PBE+D3 gives rhombohedral Bi2Te3 (bismuth(III) telluride) [R-3m, rhombohedral] ((0001) biaxial strain, ε = +0.5%) a volume of 35 Å³/atom. Measurements on unstrained Bi2Te3 (R-3m) find a volume of 33.95 Å³/atom (diffraction).
BLYP predicts that monoclinic ZrTaSi2 [P2_1/m, monoclinic] has a calculated band gap of 0.0 eV.
SevenNet-l3i5 (machine-learned potential) gives tetragonal Sn2TiZrO6 [P4/mmm, tetragonal] (remark: without LO-TO splitting) a highest zone-center phonon of 793 cm-1.
PET-MAD-S 1.6 (machine-learned potential) predicts that rhombohedral HfZrSe4 [R-3m, rhombohedral] (P = 6 GPa) has a volume of 21 Å³/atom.
r2SCAN meta-GGA predicts that SiGe [P3m1] has a volume of 21 Å³/atom.
DFT (PBEsol) predicts that orthorhombic SnGe3S4 [Cmmm, orthorhombic] (remark: doubtful: it includes the strain energy of another functional's geometry) has a formation energy of -0.3 eV/atom.
MACE-MPA-0 (machine-learned potential) predicts that tetragonal AlPO4 (aluminum orthophosphate) [I-4, tetragonal] has a lowest optical phonon at the zone centre (negative if imaginary) of 106.8 cm⁻¹.
DFT (PBE) gives orthorhombic NaK3H4 [Pmmm, orthorhombic] an electron effective mass of 0.51 m_e.
r2SCAN meta-GGA gives monoclinic CaCrSiO5 [C2/c, monoclinic] a magnetic moment of 0.2 μB/atom.
EAM (force field) predicts that trigonal TiWAl10 [P312, trigonal] has an elastic constant C44 of 15.37 GPa, a Poisson's ratio (Hill average) of 0.358, a longitudinal speed of sound in a polycrystal of 4.852 km/s, a transverse speed of sound in a polycrystal of 2.279 km/s and an elastic Debye temperature of 296.9 K.
r2SCAN meta-GGA gives anti-ReO3 cuprous nitride (remark: without LO-TO splitting) a highest zone-center phonon of 675 cm-1. As measured, Cu3N (cubic anti-ReO3, Pm-3m) has a highest zone-centre phonon of 629.1 cm⁻¹ (film, FTIR reflectivity and transmissivity).
DFT (PBEsol) predicts that Sr4HgCdGe2 [R-3m] (-3% biaxial strain in the (11-20) plane) has an energy relative to the unstrained cell of 14.80 meV/atom and a mean in-plane stress, positive in tension of -2.865 GPa.
MS2 gives CuAl2-type Ta2Ni a density of states within about 0.2 eV of the Fermi level of 0.967 states/eV per atom.
DFT (PBEsol) gives rock-salt YSe [Fm-3m] a density of states within about 0.2 eV of the Fermi level of 0.492 states/eV per atom and a mean Fermi velocity of 8.541 10⁵ m/s.
DFT-LDA predicts that tetragonal TiTaC2 [P4/mmm, tetragonal] has a volume of 10 Å³/atom.
PBE+U gives orthorhombic EuPt2Ge [Pnma, orthorhombic] a lattice constant a of 7.743 Å, a lattice constant b of 7.065 Å and a lattice constant c of 5.828 Å.
DFT (PBE) gives a 2D form of Bi2Sb4Se6Te3 (biaxially strained in plane by -1.2%) an ionization potential of 5.5 eV.
rSCAN predicts that monoclinic GeSiS2Se2 [C2, monoclinic] (C2 ordering, 50% unlike pairs) has a calculated band gap of 1.8 eV.
DFT (PBE) predicts that monoclinic Sc7InN8 [P2/m, monoclinic] has a shortest distance from Sc to its first shell of neighbours of 2.215 Å and a longest distance from Sc to its first shell of neighbours of 2.287 Å.
r2SCAN meta-GGA predicts that L12 ScIn3 (remark: doubtful) has a mean Fermi velocity of 6.063 10⁵ m/s.
rev-vdW-DF2 gives orthorhombic HfZr2TiO8 [C222, orthorhombic] (remark: doubtful) a hole mass (harmonic mean over directions) of 2.748 m_e.
DFT (PBEsol) predicts that orthorhombic Li2MnCl4 [Fmmm, orthorhombic] has a magnetic moment of 0.0 μB/atom.
DFT (PBEsol) predicts that alpha-quartz silicon dioxide [P3_221, trigonal] ((0001) in-plane biaxial strain of +2.4%, no out-of-plane cell relaxation) has a static dielectric constant of 5. Experimentally, unstrained SiO2 (quartz, P3121) has a static permittivity of 4.52.
PET-OMAD-S (machine-learned potential) predicts that epsilon-Cu3Sn [Pmmn] (-2% uniaxial strain along [001]) has an energy relative to the unstrained cell of 1.397 meV/atom and a uniaxial stress, positive in tension of -1.667 GPa.